Simulation summary

With r2SCAN, we obtain for CaAlSi (No. 109) a computed band gap of 0.00 eV. When CaAlSi (P-6m2) is measured, the band gap is 0 eV (a metal, no gap).
Calculations on AgAl4 (No. 166) (+2% uniaxial deformation along [11-20]) with PBEsol yield a volume of 16.4 Å³ per atom.
Calculations on Zr2RuZn (No. 123) with r2SCAN+rVV10 yield a density of states within about 0.2 eV of the Fermi level of 0.384 states/eV per atom.
Calculations on CsGeSbI6 (No. 149) with SevenNet-0 (machine-learned potential) yield an energy of formation of -0.79 eV per atom.
Calculations on In2TeS4 (No. 12) ((001) biaxial strain, ε = -1.5%) with LDA yield a volume of 23.9 Å³ per atom.
Calculations on Y2GeC (No. 166) with LDA yield a density of states within about 0.2 eV of the Fermi level of 0.391 states/eV per atom and a mean Fermi velocity of 4.825 10⁵ m/s.
Calculations on Ba4SnSiO8 (No. 6) with r2SCAN+D3(BJ)-ATM yield a volume of 18.3 Å³ per atom.
Calculations on Zr2SnN (No. 166) with RPA@r2SCAN yield an energy of formation of -1.14 eV per atom.